Computed values

| formula | symmetry | case | functional | remark | result | observed |
|---|---|---|---|---|---|---|
| KAuO5 | Ibam | - | DFT (PBE) | - | crystallographic density Dx 4.246 g/cm³; average nearest-neighbour interatomic distance 1.755 Å; unit-cell parameter a 7.793 Å; unit cell dimension b 9.833 Å; unit-cell edge length c 12.90 Å; mean bond length between the O site and its 2 nearest neighbours 1.579 Å | - |
| fluorite-type cobalt disilicide | Fm-3m | +1% uniaxial strain along [111] | DFT-LDA | - | V/N 12.4 Å³/atom | unstrained CoSi2 (Fm-3m): volume = 12.87 Å³/atom (diffraction) |
| trigonal WNbS₂Te₂ | P3m1 | +3% uniaxial strain along [11-20], other dimensions held | rev-vdW-DF2 | - | calculated bandgap 0.00 eV | - |
| PtSn3S7Se | P3m1 | - | r2SCAN+rVV10 | - | electron effective mass 0.49 m_e | - |
| monoclinic Ga₂Al₂P₃As | Pm | +1.6% uniaxial strain along [100] | DFT-LDA | - | V/N 20.8 Å³/atom | - |
| monoclinic MoVTaO₈ | Cm | at 7.5 GPa | DFT (r2SCAN) | - | longest O bond length in the first coordination shell 2.099 Å; relative volume variation -4.285 % | - |
| trigonal TiHf₂S₆ | P-3m1 | +0.8% biaxial strain in the (0001) plane | optB88-vdW | - | electron effective mass 0.93 m_e | - |
| monoclinic ordered GeS₀.₄Se₀.₆ | C2/m | at 1 GPa | HSE06@PBE | doubtful: the step to a band edge, which was taken from another method's bands, may not hold here | calculated bandgap 0.00 eV | - |
| hexagonal VHf | P-6m2 | - | DFT (r2SCAN) | - | total magnetic moment per atom 0.73 μB per atom | - |
| AlTaN2O | C2/m | - | DFT-LDA | - | calculated Eg^dir 1.394 eV | - |
| Y2GaN3 | P3m1 | on the lattice of In2GaN3 | DFT (PBEsol) | - | average nearest-neighbour interatomic distance 2.042 Å; mean bond length between the Y site and its 4 nearest neighbours 2.150 Å | - |
| monoclinic GaCuSi₂O₆ | C2/c | - | DFT (PBE) | - | formation energy -2.04 eV per atom | - |
| BiNbC2 | R3m | - | PBE+D3(BJ) | - | calculated bandgap 0.33 eV | - |
| PbS (lead sulphide) | - | sheet | DFT (r2SCAN) | - | directionally averaged hole effective mass (harmonic mean) 0.193 m_e | - |
| hexagonal Mo₃TiN₄ | P-6m2 | - | DFT (PBEsol) | - | calculated bandgap 0.00 eV | - |
| tetragonal AlTlH₄ | I4/mcm | +4.5% biaxial strain in the (001) plane, other dimensions held | hybrid DFT (HSE06) | - | calculated Eg^dir 1.005 eV | - |